Computed values

When Ta4Mo3Ir in Pmmm (+2.4% biaxial strain in the (001) plane) is calculated with PBEsol, the density of states within about 0.2 eV of the Fermi energy is 0.567 states/eV per atom, the strain energy per atom is 21.09 meV atom⁻¹ and the mean in-plane stress σ$_{∥}$ (positive = tensile) is 8.349 GPa.
We ran PBEsol on cubic CoIn in Pm$\bar{3}$m, no. 221 and found that its density of states within about 0.2 eV of the Fermi energy is 0.689 states/eV per atom, its Fermi-surface average of v$_{F}$ is 3.347 10⁵ m/s, its degree of spin polarisation around E$_{F}$ is 32.05 %, its Voigt–Reuss–Hill shear modulus is 55.41 GPa, its aggregate Young's modulus Y (VRH) is 148.0 GPa and its elastic tensor component C$_{11}$ is 184.2 GPa.
When rhombohedral Al$_{2}$C$_{3}$Zr$_{5}$ in R$\bar{3}$m, no. 166 is calculated with HSEsol, the density of states within about 0.2 eV of the Fermi energy is 0.220 states/eV per atom.
We ran HSE06 on hexagonal PZr in P6$_{3}$/mmc, no. 194 and found that its density of states within about 0.2 eV of the Fermi energy is 0.463 states/eV per atom and its Fermi-surface average of v$_{F}$ is 4.952 10⁵ m/s.
When orthorhombic IrLaPb$_{2}$ in Cmcm, no. 63 is calculated with optB86b-vdW, the density of states within about 0.2 eV of the Fermi energy is 0.577 states/eV per atom.
When cubic NbO$_{6}$Sr$_{2}$Ti in Fm$\bar{3}$m, no. 225 is calculated with PBEsol, the density of states within about 0.2 eV of the Fermi energy is 0.203 states/eV per atom, the Voigt–Reuss–Hill shear modulus is 104.0 GPa, the aggregate Young's modulus Y (VRH) is 262.9 GPa, the elastic tensor component C$_{11}$ is 363.0 GPa, the elastic tensor component C$_{12}$ is 96.04 GPa and the elastic tensor component C$_{44}$ is 88.01 GPa.
We ran HSE06 on hexagonal GeSe in P6$_{3}$/mmc, no. 194 and found that its density of states within about 0.2 eV of the Fermi energy is 0.045 states/eV per atom.
We ran LDA (VWN) on CoPt3 in Pm-3m (+0.5% uniaxial strain along [001]) and found that its density of states within about 0.2 eV of the Fermi energy is 1.388 states/eV per atom, its Fermi-surface average of v$_{F}$ is 3.363 10⁵ m/s, its degree of spin polarisation around E$_{F}$ is -39.69 % and its maximum local spin moment is 1.870 Bohr magnetons. Experimentally, unstrained CoPt3 (Pm-3m) has an ordered moment of 1.64 μB (for Co, polarized neutron diffraction).
When rhombohedral BiCo$_{2}$MgO$_{6}$ in R3, no. 146 (under an applied pressure of 16 GPa) is calculated with PBEsol, the density of states within about 0.2 eV of the Fermi energy is 0.367 states/eV per atom.
When Hf3FeNi2 in P4/mmm is calculated with MS0, the density of states within about 0.2 eV of the Fermi energy is 0.581 states/eV per atom.
We ran PBEsol on hexagonal InPt$_{2}$SiZn$_{4}$ in P$\bar{6}$m2, no. 187 and found that its density of states within about 0.2 eV of the Fermi energy is 0.193 states/eV per atom.
We ran WC on rhombohedral As$_{5}$BGa$_{3}$In in R3m, no. 160 (under an applied pressure of 2 GPa) and found that its density of states within about 0.2 eV of the Fermi energy is 0.029 states/eV per atom.
When h-PRuZr in P$\bar{6}$2m, no. 189 (-1% (11$\bar{2}$0) biaxial strain) is calculated with PBEsol (remark: doubtful: the average over energy may be far from the value at the Fermi level itself, and can even change the other way), the density of states within about 0.2 eV of the Fermi energy is 0.623 states/eV per atom.
We ran HSE06 on rhombohedral CGeSi$_{8}$ in R3m, no. 160 (cell parameters taken from SnSi$_{8}$C) and found that its density of states within about 0.2 eV of the Fermi energy is 0.023 states/eV per atom.
When BeCdPb2As4 in I-4 (-3.6% uniaxial strain along [110], other dimensions held) is calculated with PBEsol, the density of states within about 0.2 eV of the Fermi energy is 0.084 states/eV per atom, the strain energy per atom is 10.45 meV atom⁻¹ and the uniaxial stress σ (positive in tension) is -3.611 GPa.
We ran WC on cubic AuMgSb in F$\bar{4}$3m, no. 216 (-1% (001) biaxial strain) and found that its density of states within about 0.2 eV of the Fermi energy is 0.181 states/eV per atom and its Fermi-surface average of v$_{F}$ is 7.026 10⁵ m/s.
When Co2PtAl3 in P4/mmm is calculated with rev-vdW-DF2, the density of states within about 0.2 eV of the Fermi energy is 0.342 states/eV per atom, the Voigt–Reuss–Hill shear modulus is 95.44 GPa, the aggregate Young's modulus Y (VRH) is 244.9 GPa, the elastic tensor component C$_{11}$ is 351.6 GPa, the elastic tensor component C$_{12}$ is 76.87 GPa and the elastic tensor component C$_{13}$ is 149.2 GPa.
We ran PBEsol on Ba2HfBiO6 in P-1, No. 2 and found that its density of states within about 0.2 eV of the Fermi energy is 0.246 states/eV per atom.
When tetragonal FeHf$_{2}$Zn in P4/mmm, no. 123 is calculated with rSCAN, the density of states within about 0.2 eV of the Fermi energy is 0.563 states/eV per atom, the Fermi-surface average of v$_{F}$ is 3.475 10⁵ m/s, the degree of spin polarisation around E$_{F}$ is 5.23 % and the maximum local spin moment is 1.395 Bohr magnetons.
We ran PBEsol on orthorhombic Au$_{3}$In in Pmmn, no. 59 (+0.75% (001) biaxial strain) and found that its density of states within about 0.2 eV of the Fermi energy is 0.316 states/eV per atom and its mean in-plane stress σ$_{∥}$ (positive = tensile) is 1.056 GPa.
We ran LDA (VWN) on MoCo3Si4 in R3 and found that its density of states within about 0.2 eV of the Fermi energy is 0.737 states/eV per atom.
When cubic Ba$_{2}$IrPtSe$_{6}$ in Fm$\bar{3}$m, no. 225 is calculated with MS0 (remark: doubtful), the density of states within about 0.2 eV of the Fermi energy is 1.120 states/eV per atom.
When tetragonal Hg$_{2}$PoTe in P4/mmm, no. 123 (uniaxial strain ε = +2% along [110]) is calculated with LDA, the density of states within about 0.2 eV of the Fermi energy is 0.571 states/eV per atom, the Fermi-surface average of v$_{F}$ is 7.704 10⁵ m/s, the strain energy per atom is 4.150 meV atom⁻¹ and the uniaxial stress σ (positive in tension) is 2.183 GPa.
When orthorhombic GeSc$_{2}$Se in Cmcm, no. 63 (cell parameters taken from Sc$_{2}$SiSe) is calculated with SOGGA11, the density of states within about 0.2 eV of the Fermi energy is 0.508 states/eV per atom.
When tetragonal InNb$_{3}$ in P4/mmm, no. 123 is calculated with rev-vdW-DF2, the density of states within about 0.2 eV of the Fermi energy is 0.653 states/eV per atom, the Voigt–Reuss–Hill shear modulus is 58.78 GPa, the aggregate Young's modulus Y (VRH) is 155.3 GPa, the elastic tensor component C$_{11}$ is 222.0 GPa, the elastic tensor component C$_{12}$ is 121.8 GPa and the elastic tensor component C$_{13}$ is 111.9 GPa.
When orthorhombic MoTi$_{5}$ in Amm2, no. 38 is calculated with vdW-DF2, the density of states within about 0.2 eV of the Fermi energy is 1.576 states/eV per atom.
We ran SOGGA on tetragonal Au$_{8}$Rh in I4/mmm, no. 139 (+3% uniaxial deformation along [001], cell otherwise fixed) and found that its density of states within about 0.2 eV of the Fermi energy is 0.489 states/eV per atom, its strain energy per atom is 8.741 meV atom⁻¹ and its uniaxial stress σ (positive in tension) is 5.796 GPa.
When Ti2ZnGa3 in Cmmm is calculated with LDA, the density of states within about 0.2 eV of the Fermi energy is 0.457 states/eV per atom.
When trigonal N$_{3}$U$_{2}$ in P$\bar{3}$m1, no. 164 is calculated with r²SCAN+SOC, the density of states within about 0.2 eV of the Fermi energy is 0.521 states/eV per atom, the maximum local spin moment is 1.436 Bohr magnetons and the maximum magnitude of the site-projected orbital moment is 0.815 Bohr magnetons.
When orthorhombic CV in Cmcm, no. 63 is calculated with r2SCAN, the density of states within about 0.2 eV of the Fermi energy is 0.469 states/eV per atom and the Fermi-surface average of v$_{F}$ is 4.939 10⁵ m/s.
We ran PBEsol on tetragonal FeIn$_{2}$S$_{4}$ in I$\bar{4}$, no. 82 and found that its density of states within about 0.2 eV of the Fermi energy is 0.523 states/eV per atom, its degree of spin polarisation around E$_{F}$ is -100 % and its maximum local spin moment is 3.080 Bohr magnetons.
When B19 PtTi in Pmma, no. 51 (-2% (100) biaxial strain) is calculated with r2SCAN, the density of states within about 0.2 eV of the Fermi energy is 0.818 states/eV per atom, the Fermi-surface average of v$_{F}$ is 4.014 10⁵ m/s, the strain energy per atom is 15.65 meV atom⁻¹ and the mean in-plane stress σ$_{∥}$ (positive = tensile) is -8.171 GPa.